Computed values

BaPtBiO6 [P312], +0.5% uniaxial strain along [11-20]
functional: DFT (r2SCAN)
mean ε$_{trans}$: -0.203 %

BaSrHf₂O₆ [R3, rhombohedral], shear strain of +0.75% between the [0001] and [112̄0] directions
functional: DFT-PBEsol
total (electronic + ionic) dielectric constant: 13.9

Rb$_{2}$NaGaI$_{4}$ [P2/m], at 2 GPa
functional: DFT-PBEsol
volume per atom: 36.3 Å^3/atom

MgZn$_{2}$F$_{6}$ [P$\bar{3}$1m], at 12 GPa
functional: WC
computed minimum direct energy gap: 5.163 eV

CsCl-type FeV, -1% biaxial strain in the (001) plane
functional: PET-OMat-S (machine-learned potential)
remark: without LO-TO splitting
ω$_{max}$(Γ): 208 cm⁻¹

Sn2S3Te [P3m1]
functional: revTPSS
computed band gap: 0.00 eV

In$_{5}$As$_{2}$Sb$_{3}$ [Imm2], -1.5% biaxial strain in the (001) plane
functional: DFT-PBEsol
remark: without LO-TO splitting
ω$_{max}$(Γ): 212 cm⁻¹

BaPd$_{2}$Sn [R$\bar{3}$m], on the lattice of BaRh2Sn
functional: SCAN+rVV10
computed band gap: 0.00 eV

Rb$_{4}$Au$_{4}$Se$_{2}$TeS [Imm2]
functional: vdW-DF3-opt1
volume per atom: 31.7 Å^3/atom

BaZnGe [P63/mmc]
functional: hybrid DFT (HSE06)
average DOS within approximately ±0.2 eV of the Fermi level: 0.151 states/eV per atom

Cs$_{3}$ScF$_{6}$ [I4/m]
functional: DFT-PBEsol
formation energy: -3.31 eV/atom

Mg$_{2}$SiO$_{4}$ [Cmc2$_{1}$]
functional: DFT (r2SCAN)
volume per atom: 8.7 Å^3/atom
experimental value: Mg2SiO4 (Pnma): volume = 10.31 Å³/atom (77 K, diffraction)

Ti$_{4}$Cr [I4/m], +1.5% biaxial strain in the (001) plane
functional: CHGNet 0.3.0 (machine-learned potential)
volume per atom: 16.0 Å^3/atom

Zn4Al3GaAs4O4 [P1]
functional: hybrid DFT (HSE06)
computed band gap: 1.36 eV

Ba$_{2}$SrZn [P4/mmm]
functional: PET-MAD-S 1.6 (machine-learned potential)
formation energy: -0.10 eV/atom

TaIrAu [Imm2]
functional: hybrid DFT (HSE06)
frequency of the lowest Γ-point optical mode (negative values denote imaginary frequencies): 96.07 cm⁻¹

K$_{2}$Na$_{3}$H$_{5}$ [C2/m]
functional: PBEsol+D3
electron effective mass m*: 0.55 m_e

LaTlSTe [R3m]
functional: DFT-PBEsol
max. Γ phonon freq. (computed cell): 214.7 cm⁻¹

TaNiSi [P-6m2]
functional: DFT-PBEsol
volume per atom: 13.3 Å^3/atom

InGa$_{2}$BN$_{4}$ [Pm]
functional: DFT (r2SCAN)
mean first-shell distance ⟨R⟩ for the N site: 1.867 Å

YAlF6 [Fm-3m], +3% biaxial strain in the (001) plane, other dimensions held
functional: DFT (r2SCAN)
total (electronic + ionic) dielectric constant: 5.7

wurtzite BeS [P63mc]
functional: AFQMC
atomization energy per atom: 4.569 eV/atom
experimental value: BeS (zincblende, F-43m): cohesive energy = 4.354 eV per atom

RhPt$_{5}$ [Cmmm], -3% biaxial strain in the (010) plane
functional: hybrid DFT (HSE06)
remark: without LO-TO splitting
ω$_{max}$(Γ): 219 cm⁻¹

Si6CSn2Ge3 [C2], +1.6% biaxial strain in the (001) plane
functional: SevenNet-0 (machine-learned potential)
volume per atom: 21.2 Å^3/atom